Simulation summary

NbIrCoNi in Pmmm by PET-OMat-S (machine-learned potential) => V/N 13 Å³/atom
tetragonal Hf3Ge2 in P4/mbm by PET-MAD-S 1.6 (machine-learned potential) => V/N 19 Å³/atom
cubic Cd2Os2O7 in Fd-3m, -3% uniaxial strain along [111] by PET-OMAD-S (machine-learned potential) => V/N 12 Å³/atom
trigonal Bi2SbTe2S in P-3m1 by DFT-PBE => V/N 30 Å³/atom
tetragonal W7Mo in P-4m2, +1.6% uniaxial strain along [001] by GFN1-xTB (tight binding) => V/N 18 Å³/atom
orthorhombic MgZnH3F in Amm2 by PET-MAD-S 1.6 (machine-learned potential) => V/N 10 Å³/atom
cubic ScBr2 in Fm-3m by PET-OMat-S (machine-learned potential) => V/N 27 Å³/atom
trigonal AlInGa2O6 in P-3m1, +1.5% biaxial strain in the (10-10) plane by DFT-PBE => V/N 11 Å³/atom
cubic HfO2 in Fm-3m by DFT-PBEsol => V/N 11 Å³/atom; vs experiment: volume 11.15 Å³/atom (diffraction)
cubic VOs2Al in Fm-3m by DFT-PBEsol => V/N 13 Å³/atom
hexagonal AlBNP in P-6m2 by PET-MAD-S 1.6+D3(BJ) (machine-learned potential) => V/N 16 Å³/atom
ZrTi3O8 in Cm by r²SCAN+D3(BJ)-ATM => V/N 13 Å³/atom
hexagonal SiC in P-6m2 by PET-OMat-S (machine-learned potential) => V/N 9 Å³/atom; vs experiment: SiC (R3m): volume 10.33 Å³/atom (diffraction)
monoclinic ZrMoPt4Si6 in Pm by DFT-PBEsol => V/N 15 Å³/atom
trigonal ScGaN2 in P3m1 by DFT (LDA) => V/N 13 Å³/atom
tetragonal SrPbTi2O6 in I-42m by PET-OMAD-S (machine-learned potential) => V/N 12 Å³/atom
tetragonal EuFe4Al8 in I4/mmm by PBE+U => V/N 15 Å³/atom
TaMo2ReS8 in Pmm2 by PET-MAD-S 1.6+D3(BJ) (machine-learned potential) => V/N 18 Å³/atom
tetragonal Pb2RuGeO6 in I4/m by DFT-PBEsol => V/N 12 Å³/atom
tetragonal Zr3Ti3In2C2 in P-4m2, +1.5% biaxial strain in the (001) plane by DFT-PBEsol => V/N 17 Å³/atom
monoclinic NbZr2Te6 in C2/m by PET-OMat-S (machine-learned potential) => V/N 31 Å³/atom
ZnAl2O4 spinel in Fd-3m by DFT-PBEsol => V/N 9 Å³/atom; vs experiment: volume 9.46 Å³/atom (diffraction)
BiAlSb2 in P-4m2 by revPBE => V/N 38 Å³/atom
orthorhombic CdZnO2 in Pmc2_1 by PW91 => V/N 14 Å³/atom